Computed values

ordered Hf$_{0.25}$Zr$_{0.25}$Ti$_{0.5}$N [No. 47], +1.6% biaxial strain in the (010) plane / PBE / unit-cell parameter a 3.186 angstrom / unit-cell edge length b 4.402 angstrom / c-axis length 6.378 angstrom / ρ 7.824 g/cm^3 / mean NN distance 2.202 angstrom / smallest first-neighbour distance of nitrogen 2.201 angstrom
Sr2MgGe2O7 [P-421m], -0.5% uniaxial strain along [001] / PET-MAD-S 1.6 (machine-learned potential) / volume 14.8 Å³ per atom
CNTaV [No. 160] / LAK / volume 10.3 Å³ per atom
La2Bi [I4/mmm], +0.75% biaxial strain in the (001) plane / PBEsol / DOS within ~0.2 eV of E$_F$ 1.366 states/eV per atom / elastic strain energy 0.838 meV atom⁻¹ / average in-plane stress (tensile positive) 0.696 GPa
KO$_6$ScTi$_2$ [No. 123], on the lattice of KScNb2O6 / HSE06 / theoretical bandgap energy 2.70 eV
ordered In$_{0.5}$Sc$_{0.5}$N [No. 156] / PET-OMAD-S (machine-learned potential) / bulk modulus B$_0$ 139 GPa
wurtzite CdSe [P63mc], +3% uniaxial strain along [0001] / HSE06@PBE / theoretical bandgap energy 1.32 eV; vs experimental value: unstrained CdSe (P63mc): band gap = 1.7 eV (300 K)
InAl3PAs3 [Cm] / PBEsol / lowest zone-center optical phonon frequency (negative if imaginary) 77.45 cm-1
Mn$_2$Zr Laves phase / WC / DOS within ~0.4 eV of E$_F$ 1.286 states/eV per atom / DOS spin polarization near E$_F$ 12.29 %
WMoTe4 [P-6m2], -1.6% biaxial strain in the (0001) plane / rev-vdW-DF2 (remark: doubtful) / elastic strain energy 6.521 meV atom⁻¹
MgGeN2 [R3m] / MACE-MPA-0 (machine-learned potential) / bulk modulus B$_0$ 123 GPa
INaO$_4$ [No. 216] / PBE / ρ 2.486 g/cm^3 / mean NN distance 2.099 angstrom / unit-cell parameter a 8.298 angstrom / average of the 12 shortest interatomic distances from the Na site 3.434 angstrom; vs experimental value: INaO4 (scheelite type, I41/a): density = 4.174 g/cm³ (single crystal, X-ray density, X-ray diffraction)
YInAlN3 [Imm2] / HSE06@PBE / theoretical E$_g$ (direct) 2.253 eV
SiO2 [C2] / PBE / average electron effective mass 0.58 m_0; vs experimental value: SiO2 (amorphous): electron mass = 0.5 m_e (film, tunnelling effective mass, thermally grown thin oxide, Fowler-Nordheim tunnelling)
zinc blende aluminum nitride, +1.6% biaxial strain in the (110) plane / GW (G0W0 from PBE) / theoretical E$_g$ (direct) 5.219 eV; vs experimental value: AlN (F-43m): smallest direct gap = 5.93 eV (film, spectroscopic ellipsometry)
zinc telluride [No. 216] / GW (G0W0 from PBE) / theoretical bandgap energy 2.29 eV; vs experimental value: band gap = 2.26 eV
ordered Sc$_{0.5}$Al$_{0.5}$N [No. 164], +1.5% biaxial strain in the (0001) plane, other dimensions held / PBEsol / lowest zone-center optical phonon frequency (negative if imaginary) 119.7 cm-1
N$_8$Sc$_7$Y [No. 12] / r2SCAN / hole eff. mass (directional harmonic avg.) 0.354 m_0
Al3P2As [C222] / HSE06@PBE / theoretical E$_g$ (direct) 2.174 eV
InSbSe3 [R3m], at 4 GPa / PET-OMAD-S (machine-learned potential) / volume 22.9 Å³ per atom
Ca$_2$Mn$_9$O$_{17}$Sr$_2$ [No. 5] / PBE+U / ΔH$_f$ -2.35 eV/atom
SnGeN2 [Ima2], -1.5% biaxial strain in the (001) plane / r2SCAN / average electron effective mass 0.27 m_0
Al$_3$Cu [No. 221] / PBEsol / DOS within ~0.2 eV of E$_F$ 0.350 states/eV per atom / polycrystalline shear modulus in the Voigt-Reuss-Hill approximation 39.45 GPa / Hill Young's modulus E$_H$ 104.6 GPa / energy relative to the C2/m phase 12.72 meV atom⁻¹ / Poisson's ratio (Hill) 0.326 / longitudinal wave speed c$_L$ in a polycrystal 6.133 km/s
ordered Sn$_{0.5}$Si$_{1.5}$GeC [No. 6], at 15 GPa / PBEsol / DOS within ~0.2 eV of E$_F$ 0.210 states/eV per atom
MoNbSi$_4$ [No. 67] / PBE / DOS within ~0.4 eV of E$_F$ 0.285 states/eV per atom
Ga2AlP3 [I-4m2] / GW (G0W0 from PBE) / theoretical E$_g$ (direct) 2.453 eV
TiTaRu2 [P4/mmm] / SevenNet-l3i5 (machine-learned potential) / volume 15.3 Å³ per atom
O$_2$SSnTi [No. 123] / SevenNet-0 (machine-learned potential) / lowest zone-center optical phonon frequency (negative if imaginary) -314.4 cm-1
TiPdGe [P-62m], on the lattice of TiCoGe / PBEsol / DOS within ~0.2 eV of E$_F$ 0.562 states/eV per atom
BaCaLaAsO6 [F-43m] / PBE / ρ 5.477 g/cm^3 / mean NN distance 2.137 angstrom / unit-cell parameter a 8.392 angstrom / average of the 6 shortest interatomic distances from the La site 2.325 angstrom
BrPSi [No. 46], +3% uniaxial strain along [001], other dimensions held / HSE06@PBE / theoretical bandgap energy 1.76 eV
CoNiPtRu [No. 47] / PBEsol / ρ 13.85 g/cm^3 / mean NN distance 2.562 angstrom / unit-cell parameter a 3.547 angstrom / unit-cell edge length b 3.698 angstrom / c-axis length 3.783 angstrom / average of the 12 shortest interatomic distances from the Ru site 2.600 angstrom